r2SCAN+SOC predicts that TaSi3CGe3 (R3m) has a volume of 18.8 Å³ per atom.

r2SCAN+D3(BJ) predicts that rhombohedral ScFClI (R3m) has a volume of 21.9 Å³ per atom.

PET-OMAD-S (machine-learned potential) predicts that tetragonal ZrZnAg2 (I-4m2) has a volume of 17.0 Å³ per atom.

GGA-PBEsol predicts that B20 NiSi (P213) (-1.2% uniaxial strain along [001]) has a volume of 11.1 Å³ per atom. In experiments on unstrained NiSi (Pnma), the volume is 12.15 Å³/atom (diffraction).

HSE predicts that NbRh2Al3 (P4/mmm) (-1% biaxial strain in the (001) plane) has a volume of 14.1 Å³ per atom.

PBEsol+D3(BJ) predicts that cubic Ca3Mg (Pm-3m) has a volume of 33.3 Å³ per atom.

PET-MAD-S 1.6 (machine-learned potential) gives cubic RbKS (F-43m) a volume of 36.4 Å³ per atom.

GGA-PBEsol predicts that tetragonal KLi2PS4 (I-42m) has a volume of 20.8 Å³ per atom.

r²SCAN gives SrPdP (I41md) (-1% uniaxial strain along [100]) a volume of 21.6 Å³ per atom.

HSE predicts that trigonal LaZrCo2Ge2 (P-3m1) has a volume of 18.2 Å³ per atom.

HSE gives orthorhombic ZnGeO3 (Amm2) a volume of 14.4 Å³ per atom.

r²SCAN gives orthorhombic LuPb (Cmcm) a volume of 27.4 Å³ per atom.

GGA-PBEsol gives monoclinic ordered InP0.6As0.2Sb0.2 (Cm) (+2.25% biaxial strain in the (001) plane) a volume of 28.2 Å³ per atom.

vdW-DF3-opt1 gives cubic ScPtNiSn (F-43m) a volume of 16.2 Å³ per atom.

GGA-PBEsol predicts that rhombohedral ordered Cd0.2Zn0.8Se0.4Te0.6 (R3m) has a volume of 26.8 Å³ per atom.

r2SCAN+rVV10 predicts that cubic TaRhNi4 (F-43m) has a volume of 11.8 Å³ per atom.

GGA-PBEsol predicts that monoclinic CsLiZnS2 (C2/c) has a volume of 22.7 Å³ per atom.

vdW-DF predicts that tetragonal La3AuN3 (P4/mmm) has a volume of 19.4 Å³ per atom.

DFT-LDA gives hexagonal La2O3 (P-3m1) a volume of 15.8 Å³ per atom. Measurements on La2O3 (Ia-3) find a volume of 18.62 Å³/atom (diffraction).

r²SCAN predicts that rhombohedral Cd4Zn3S5Te2 (R3m) (+0.5% biaxial strain in the (0001) plane) has a volume of 25.5 Å³ per atom.

rMS-RPBEl predicts that tetragonal Cs3Au2Cl2Br3 (I4/mmm) has a volume of 42.4 Å³ per atom.

DFT-LDA gives rhombohedral ordered InTe0.5Se0.5 (R3m) a volume of 30.5 Å³ per atom.

OFR2 gives orthorhombic Mg6ZnAl (Amm2) a volume of 19.9 Å³ per atom.

r²SCAN predicts that tetragonal CrFeIr2 (I-4m2) has a volume of 13.4 Å³ per atom.

LAK predicts that rutile-type IrO2 (+1.5% uniaxial strain along [001]) has a volume of 11.1 Å³ per atom. Experimentally, unstrained IrO2 (P42/mnm) has a volume of 10.68 Å³/atom (diffraction).

GGA-PBEsol predicts that orthorhombic ordered In0.5Al0.5P0.5As0.5 (Pmm2) (+1.5% uniaxial strain along [001]) has a volume of 24.1 Å³ per atom.

PET-OMAD-S+D3(BJ) (machine-learned potential) predicts that trigonal HfZrPtS6 (P3m1) has a volume of 19.0 Å³ per atom.

AM05 gives wurtzite AlP (P63mc) (at 1.5 GPa) a volume of 20.2 Å³ per atom.

r²SCAN gives BaCaBiBr (R-3m) a volume of 39.8 Å³ per atom.

HSE predicts that monoclinic Cd2Sn3O8 (C2/m) (at 4.5 GPa) has a volume of 13.1 Å³ per atom.

PET-OMat-S (machine-learned potential) gives orthorhombic WCr2 (Fmmm) a volume of 13.2 Å³ per atom.

r²SCAN gives rutile MgF2 (started as Pnnm) a volume of 10.7 Å³ per atom. In the lab, MgF2 (P42/mnm) shows a volume of 10.87 Å³/atom (diffraction).